We ran MACE-MPA-0 (machine-learned potential) on LaSe$_{2}$ in Immm and found that its V/N is 30 Å³ per atom.
We ran TASK on Ag$_{2}$CuS$_{4}$Sb in I$\bar{4}$ and found that its computed smallest direct gap is 0.527 eV.
We ran HSE06 hybrid DFT on alpha-Ti (-0.8% [1$\bar{1}$00] uniaxial strain) and found that its computed energy gap is 0.0 eV. In the lab, unstrained Ti (P63/mmc) shows a band gap of 0 eV (a metal, no gap).
When CaSnF6 in P312 (at 16 GPa) is calculated with DFT (PBEsol) (remark: without LO-TO splitting), the ω$_{max}$(Γ) is 643 cm-1.